In the lab, AlAs (F-43m) shows a volume of 22.67 Å³/atom (diffraction). With PET-OMATPES (a learned potential that was trained on r²SCAN), at its own relaxed structure and not DFT's, we obtain for zinc-blende AlAs a volume of 22.9 Å³ per atom.